DyTiSbO<sub>6</sub> (P312, No. 149) / HSE (remark: 4f levels left out) / computed min. direct gap: 4.76 eV / computed electronic band gap E<sub>g</sub> with SOC included: 4.62 eV
La<sub>2</sub>Si<sub>3</sub>O<sub>9</sub> (P6<sub>3</sub>/m, No. 176) / HSE / computed min. direct gap: 6.45 eV / computed electronic band gap E<sub>g</sub> with SOC included: 6.27 eV / D<sub>calc</sub>: 4.06 g/cm3 / ΔE vs. competing phases: 34 meV per atom
ordered LiTa<sub>0.5</sub>Nb<sub>0.5</sub>O<sub>3</sub> (R3, No. 146) / r²SCAN / computed min. direct gap: 4.12 eV
SrLaFeO<sub>4</sub> (I4mm, No. 107) / HSE / computed min. direct gap: 3.62 eV / D<sub>calc</sub>: 6.10 g/cm3 / ΔE vs. competing phases: 15 meV per atom
Pr<sub>2</sub>Zr<sub>3</sub>O<sub>8</sub>Br<sub>2</sub> (Pbcn, No. 60) / HSE (remark: 4f levels left out) / computed min. direct gap: 5.15 eV / computed electronic band gap E<sub>g</sub> with SOC included: 5.03 eV
Bi2Sn2Se5 (P-3m1) / HSE06+D3 / computed min. direct gap: 0.38 eV / computed electronic band gap E<sub>g</sub> with SOC included: 0.00 eV / D<sub>calc</sub>: 7.26 g/cm3 / ΔE vs. competing phases: 19 meV per atom; vs measured: Bi2Sn2Se5 (orthorhombic): density 6.7046 g/cm³ (calculated from X-ray cell)
MgSiO3 post-perovskite (Cmcm) / HSE / computed min. direct gap: 7.03 eV; vs measured: MgSiO3 (enstatite, Pbca): band gap 8.8 eV (300 K, normal-incidence specular reflectance)
K<sub>2</sub>(N<sub>3</sub>)Br (R-3m, No. 166) / HSE / computed min. direct gap: 5.26 eV / D<sub>calc</sub>: 2.08 g/cm3 / ΔE vs. competing phases: 11 meV per atom
SrCa<sub>2</sub>P<sub>2</sub> (P-3m1, No. 164) / HSE / computed min. direct gap: 2.73 eV / computed electronic band gap E<sub>g</sub> with SOC included: 2.32 eV
ZnSc<sub>2</sub>O<sub>4</sub> spinel / HSE / computed min. direct gap: 4.89 eV
TlGd<sub>2</sub>CuSe<sub>4</sub> (Cmcm, No. 63) / HSE / computed min. direct gap: 1.90 eV
Zr(HPO<sub>3</sub>)<sub>2</sub> (zirconium phosphite) (P-3m1, No. 164) / HSE / computed min. direct gap: 6.07 eV
CoSi<sub>3</sub>P<sub>3</sub> (P2<sub>1</sub>, No. 4) / HSE / computed min. direct gap: 2.05 eV; vs measured: smallest direct gap 1.63 eV (powder, diffuse reflectance)
Ba<sub>3</sub>InSe<sub>4</sub>Cl (I4/mcm, No. 140) / HSE / computed min. direct gap: 3.37 eV
MgBeSn<sub>2</sub>As<sub>4</sub> (I-42m, No. 121) / r²SCAN+rVV10 / computed min. direct gap: 0.56 eV / computed electronic band gap E<sub>g</sub> with SOC included: 0.42 eV
Mg2CdSe3 (Cc) / HSE / computed min. direct gap: 2.89 eV